Calculated properties

NaCl-type strontium telluride, lattice parameters and atomic positions from r2SCAN+rVV10 by PBE0 -> calculated least direct gap 3.94 eV; vs experiment: smallest direct gap = 3.6 eV (optical spectroscopy)
ZrW2O8 [P213] by PBE0 -> bulk modulus 101 GPa; vs experiment: bulk modulus = 104.3 GPa (0 K, resonant ultrasound)
monoclinic gallium(III) sulfide [Cc] by BLYP (remark: the highest of several in any direction) -> LO phonon at Γ 390 cm⁻¹; vs experiment: Ga2S3 (γ, F-43m): zone-centre LO phonon = 10.8 THz (298 K, infrared reflectivity)
MnNb2O6 [Pbcn] by r2SCAN0 -> volume 11.6 Å³ per atom; vs experiment: volume = 11.73 Å³/atom (diffraction)
sillenite-type bismuth silicon oxide by DFT-HSE06 -> calculated least direct gap 3.97 eV
potassium thioantimonate [Cmc2₁] by DFT (LDA) -> lattice constant a 10.316 Å, lattice constant b 10.969 Å, lattice constant c 7.471 Å; vs experiment: a = 10.712, b = 11.289, c = 7.705 Å (diffraction, on the paper's own axes)
manganese aluminate spinel by SCAN -> calculated band gap 3.17 eV
CdSb [Pbca] by BEEF-vdW -> bulk modulus 34 GPa
IrGe [Pnma] by DFT-r2SCAN -> lattice constant a 5.569 Å, lattice constant b 3.577 Å, lattice constant c 6.278 Å; vs experiment: a = 5.6, b = 3.494, c = 6.287 Å (295 K, powder X-ray diffraction, on the paper's own axes)
calcite-type VBO3 [R-3c], on the r2SCAN+U structure by r2SCAN with its own U and V -> spin moment of V 1.62 μB
AlO(OH) [Pmn21] by MS2 -> calculated band gap 6.26 eV
CaBi2 [Cmcm] by revPBE+D3 -> longitudinal speed of sound 2.98 km/s, transverse speed of sound 1.66 km/s, Debye temperature 177 K; vs experiment: Debye temperature = 157 K (orthorhombic ZrSi2 type, single crystal, calorimetric, low-temperature specific heat in 500 Oe)
CsLu₇Se₁₁ [Cmce] by r2SCANh -> calculated band gap 2.46 eV
CsHoZnTe₃ [Cmcm] by revPBE -> lattice constant a 4.486 Å, lattice constant b 17.823 Å, lattice constant c 11.848 Å; vs experiment: a = 4.376, b = 16.721, c = 11.582 Å (153 K, X-ray diffraction, on the paper's own axes)
Ti₄Ni₂O [Fd3̄m] by LAK -> spin moment of Ti 0.46 μB, spin moment of Ni 0.59 μB
ThSi2-type barium digermanide by DFT-HSE06 -> formation energy -0.52 eV per atom
cubic europium titanate by DFT-PBEsol -> spin moment of Eu 6.60 μB
CsSc(SeO₃)₂ [Pnma] by B3LYP (remark: it relaxed far from the starting structure) -> volume 18.7 Å³ per atom; vs experiment: volume = 17.12 Å³/atom (298 K, diffraction)
Ca2Ge [Pnma] by DFT-PBE -> volume 28.1 Å³ per atom; vs experiment: Ca2Ge (P63mc): volume = 31.39 Å³/atom (diffraction)
CuAs2O4 [P42/mbc] by revPBE (remark: it relaxed far from the starting structure) -> formation energy -0.90 eV per atom
CsGdCdSe₃ [Cmcm] by HSE06+D3 -> lattice constant a 4.235 Å, lattice constant b 15.449 Å, lattice constant c 11.040 Å; vs experiment: a = 4.278, b = 15.832, c = 11.155 Å (153 K, diffraction, on the paper's own axes)
2H-tin disulfide by r2SCAN+rVV10 -> highest phonon at Γ with LO-TO splitting 359 cm⁻¹
EuMg₂Sb₂ [P3̄m1] by PBE+D3 -> calculated band gap 0.00 eV
wurtzite GaN [P63mc] by r2SCAN+rVV10 (remark: the highest of several in any direction) -> LO phonon at Γ 745 cm⁻¹; vs experiment: zone-centre LO phonon = 745 cm⁻¹ (wurtzite, E1, extrapolated to 0 K, Raman)
Sr₂YbNbO₆ [P2₁/c] by HSE06+D3 -> static dielectric constant 27.6; vs experiment: static permittivity = 31 (ceramic, microwave frequency)
lithium metasilicate [Cmc2₁] by SCAN -> calculated band gap 6.04 eV
magnesite (MgCO3) [R-3c] by PET-OMat (a learned potential that was trained on PBE), at its own relaxed structure and not DFT's -> formation energy -2.03 eV per atom; vs experiment: formation enthalpy = -268 kcal/mol (298 K)
zincblende zinc sulfide [F4̄3m] by DFT-r2SCAN -> longitudinal speed of sound 5.53 km/s, transverse speed of sound 2.94 km/s, Debye temperature 359 K; vs experiment: longitudinal speed of sound = 5.36 km/s (sphalerite), transverse speed of sound = 2.56 km/s (sphalerite, mean value for mineral), Debye temperature = 315 K (cubic, 300 K)
Bi2ZnB2O7 [Pba2], on the r2SCAN structure by LAK -> calculated least direct gap 3.30 eV
D023 hafnium trialuminide by r2SCAN+D4 -> lattice constant a 3.964 Å, lattice constant c 17.023 Å; vs experiment: a = 3.99, c = 17.15 Å (X-ray diffraction)
rutile chromium dioxide [P4₂/mnm] by optB88-vdW -> magnetic moment 0.67 μB per atom; vs experiment: saturation moment per atom = 0.667 μB (tetragonal, low temperature)
ZnWO4 [P2/c] by DFT-HSE06 -> formation energy -1.96 eV per atom; vs experiment: formation enthalpy = -1230.9 kJ/mol, or -2.1262 eV/atom (monoclinic, 298 K)